First-principles data

Compound  Space group  System  Theory  Computed energy band gap [eV]  measured
tetragonal Mg₂O₄Ti  -  -  HSE06  5.2  -
AsBrSn₂  No. 166  -  HSE06  0.0  -
S₂TeZr  No. 11  -  r2SCAN+rVV10  0.1  -
Ga₂HfSe₄  No. 164  -  r2SCAN+D4  0.5  -
La3Sn2Ge3  Cmcm  -  r2SCAN+rVV10  0.0  -
FLi  No. 160  -  HSE06  10.1  FLi (Fm-3m): band gap = 13.6 eV (direct)
Cs2InCrI6  Fm-3m  -  HSE06  0.9  -
In₄Sb₃Te  No. 215  -  r2SCAN+rVV10  0.0  -
Cl₇Hg₂Nb  No. 119  -  HSE06  1.7  -
ClO₄PbRe  No. 31  -  r2SCAN+rVV10  3.6  -
PbSn2GeS4  Pmc21  -  r2SCAN  1.3  -
CsCu₂I₃  No. 63  -  HSE06  3.2  -
Cd₃Rb₂  No. 147  -  r2SCAN+rVV10  0.0  -
Au₂Mg₃Pt₄Y₃  No. 164  -  r2SCAN  0.0  -
Al₂Br₄Hg₃S₂  No. 2  start: r²SCAN  GW (G0W0 from r2SCAN)  3.6  -
Ga2Al3Ge4  P-3m1  -  r2SCAN  0.0  -
beta-GaHO₂  No. 31  -  DD-r2SCANH with spin-orbit coupling  6.3  GaHO2 (Pnma): band gap = 5.27 eV (film)
spinel Co₂O₄Zn  -  -  r2SCAN+U  2.6  Co2O4Zn (Fd-3m): band gap = 1.3 eV (film, x-ray photoemission and absorption with optical spectroscopy)
MgZrSe2  P63/mmc  -  r2SCAN  0.5  -
AgBeF₄K  No. 82  -  HSE06  4.8  -
F₄KLa  No. 8  -  r2SCAN  7.2  -
Br₂Cs₂I₂Mg  No. 139  -  HSE06  4.2  -
Br₂CeCl₄Li₂  No. 12  -  HSE06  2.8  -
Ba₄BrIN₂  No. 166  -  HSE06  1.9  -
ordered In₀.₅Al₀.₅Sb  No. 115  -  HSE06  1.3  -
CsHfIO6  Imma  -  r2SCAN  1.6  -
KN₂P  No. 122  -  HSE06  5.3  -
Na6(CN2)2ClF  P-3m1  -  HSE06  3.8  -
IrSbSe  Pmn21  -  r2SCAN+rVV10  0.4  -
BiCs₂F₆Tl  No. 225  -  HSE06  4.1  -
GeHgSe₄Sr  No. 40  -  HSE06  2.1  band gap = 2.42 eV (powder)
C₂MgO₆Tl₂  No. 166  -  HSE06  4.7  -